DFT results

AM05 run on Cu5Co3 (P-6m2) finished: total magnetic moment per atom = 0.61 μ_B/atom
PET-OMAD-S (machine-learned potential) run on ScAl2P3 (P-6m2) finished: atomic volume = 16.7 A^3/atom
SevenNet-0 (machine-learned potential) run on FeCl2 (C2/m) (remark: not the ground state; doubtful: it includes the strain energy of another functional's geometry) finished: formation energy from the elements = -0.82 eV/atom [experimental value: FeCl2 (R-3m): formation enthalpy = -1.1808 eV/atom (298.15 K)]
vdW-DF-cx run on CrVTe4 (P2/m) finished: average DOS within approximately ±0.2 eV of the Fermi level = 0.753 states/eV per atom, spin polarization near EF = 68.58 %, maximum spin magnetic moment on a single atom = 2.727 μ_B
PBEsol run on YIn2BN4 (I4/mmm) (remark: doubtful) finished: orientationally averaged effective hole mass (harmonic average) = 0.522 m_e
PBE run on wurtzite BP (remark: without LO-TO splitting) finished: highest-frequency Γ mode without LO–TO splitting = 797 cm^-1 [experimental value: BP (zinc blende, F-43m): highest zone-centre phonon = 794 cm⁻¹ (300 K, Raman scattering)]
PET-MAD-S 1.6 (machine-learned potential) run on PbSi5Ge6 (P3m1) finished: atomic volume = 22.9 A^3/atom
PBE+D3 run on Ga4Sb3Bi (Cm) (remark: doubtful: it includes the strain energy of another functional's geometry) finished: formation energy from the elements = -0.10 eV/atom
PBEsol run on Heusler MnNi2Sn, -1% strain applied along the [110] axis finished: average DOS within approximately ±0.2 eV of the Fermi level = 0.656 states/eV per atom, Fermi-surface average of vF = 4.342 10⁵ m/s, spin polarization near EF = -27.72 %, maximum spin magnetic moment on a single atom = 3.459 μ_B, strain-induced change in total energy = 0.277 meV atom⁻¹, uniaxial normal stress (compression negative) = -0.757 GPa
PW91 run on HfSiO4 (P2) (remark: doubtful: it includes the strain energy of another functional's geometry) finished: formation energy from the elements = -3.13 eV/atom [experimental value: HfSiO4 (I41/amd): formation enthalpy = -2050 kJ/mol (powder, 298 K, drop solution calorimetry)]
PBEsol run on fcc Al finished: bulk elastic modulus = 83 GPa [experimental value: bulk modulus = 75.2 GPa (isothermal)]
PBEsol run on Zn2SSe (P3m1), +3% uniaxial strain along [11-20] finished: average electron effective mass = 0.13 m_e